Simulation summary

Compound  Symmetry  Theory  Atomic volume [A^3/atom]  observed
TiCrCuAl  F-43m, cubic  PBEsol  13.2  -
CoPtGa₂O₆  P-1, triclinic  r2SCAN+U  11.0  -
Zr₉C  R3m, rhombohedral  r2SCAN  21.8  -
V₅Fe₁₀Ga₄Ge  I4/m, tetragonal  r2SCAN  12.1  -
Sr₄PbO₆  R-3c, rhombohedral  HSE06  16.0  -
NaAgCuAuS2  Pbcm  r2SCAN  19.7  -
BaCu₂O₃  I4₁/amd, tetragonal  r2SCAN  14.4  -
Nb₃MnP₄  P-6m2, hexagonal  r2SCAN+rVV10  15.6  -
In₃WN₅  Pnma, orthorhombic  r2SCAN  14.0  -
Zn2PN3  Cc  r2SCAN  10.4  -
PdAs2S4  P3  r2SCAN+rVV10  25.2  -
BiGaTiS₅  P-1, triclinic  r2SCAN+rVV10  23.0  -
Cu2PSe4F  C2  r2SCAN+rVV10  23.2  -
Fe₂SiO₄  R3m, rhombohedral  r2SCAN  9.8  Fe2SiO4 (Pnma): volume 10.96 Å³/atom (296 K, diffraction)
Pt₂SnVSe₆  Pnnm, orthorhombic  r2SCAN+rVV10  21.6  -
LiFeCr₄S₈  F-43m, cubic  r2SCAN  17.8  -
NaCd₂InS₄  R32, rhombohedral  r2SCAN+rVV10  39.6  -
ScSbS3  P21/m  r2SCAN+rVV10  22.0  -
Ag₂BeSnSe₄  I-4, tetragonal  r2SCAN+rVV10  24.1  -
Ti₂MoN₄  C2/m, monoclinic  r2SCAN  9.9  -
Ta₂MoN₅  C2, monoclinic  r2SCAN  12.4  -
V₂O₅  C2/m, monoclinic  r2SCAN+U+rVV10  12.5  V2O5 (Pmmn): volume 12.65 Å³/atom (diffraction)
GaTi₂SiN₅  P2₁/c, monoclinic  r2SCAN  11.4  -
Cu6InP3  Pmm2  r2SCAN+rVV10  15.3  -